Compound, Symmetry, Theory, Remark, Result, expt.
cubic ordered Mg0.25Hg0.75O, P-43m, GGA-PBEsol, -, formation energy -0.81 eV/atom, -
hexagonal Au1 K1 Te1, P6_3/mmc, GGA-PBEsol, doubtful, lattice constant c 9.770 Å, "a = 4.646, c = 9.744 Å (diffraction)"
cubic antiperovskite Mg3NSb, -, r2SCAN meta-GGA, -, bulk modulus 87 GPa, -
cubic Ge1 Mg3 O1, Pm-3m, SevenNet-0 (machine-learned potential), -, bulk modulus 74 GPa, -